DFT results

crystal  space group  theory  atomic volume [Å³ per atom]  experiment
V2CoNi4  C2/m  r²SCAN  11  -
HfRe2B  Cmcm  r²SCAN  14  -
BaCaMgWN4  P-1  r²SCAN  16  -
Li2Nb4O11  R-3c  HSE06  12  -
MgZn2N2  I-4m2  HSE06  16  -
NaCl-type ZnSe  -  r²SCAN  19  ZnSe (F-43m): volume = 22.76 Å³/atom (diffraction)
Ti2CH2  P3m1  optB86b-vdW  8  -
MgNb5Sb2  P-4m2  r²SCAN+rVV10  19  -
CsCN3  P-1  HSEsol  19  -
ZrTi2O3  P-62m  r²SCAN+U  11  -
BaAl2Ge2  I4/mmm  r²SCAN  24  volume = 23.56 Å³/atom (diffraction)
Mg4Ni6Ge2AsO16  R3m  r²SCAN+U  10  -
WO2  R3m  r²SCAN+rVV10  11  WO2 (P21/c): volume = 11.09 Å³/atom (diffraction)
Sn2GeRuS4  P1  r²SCAN  22  -
BiSbTe4  P3m1  r²SCAN  36  -
TiFeB  P-62m  r²SCAN  10  -
ScCuGa4  I4/mmm  GGA-PBEsol  15  -
Sc5Ta2C4N3  R-3m  r²SCAN  12  -
Na4Li7CuP4  P-43m  r²SCAN+rVV10  15  -
HfSn2S6  P-31m  HSE06+D3  22  -
Ca3MgB8O16  P21  r²SCAN  9  -
Ga8Sn2O15  C2/c  r²SCAN  10  -
Sn3Ta4O13  R3m  r²SCAN  15  -
LaYMgSiO6  P21  HSE06  11  -
InNb2O6  P42/mnm  r²SCAN  12  -
Ni5Ge3  P-62m  r²SCAN  12  -
La5Ni2B2N5  I4/mmm  r²SCAN  15  -
ScMnCo4Al2  P4/mmm  r²SCAN  12  -
Ag2CdSiTe4  I-4  r²SCAN  32  -
Co2Pt3  I4/mmm  r²SCAN  14  -
K2ThCl6  P-62m  r²SCAN+rVV10  26  -
UW4C4  I4/m  r²SCAN  12  -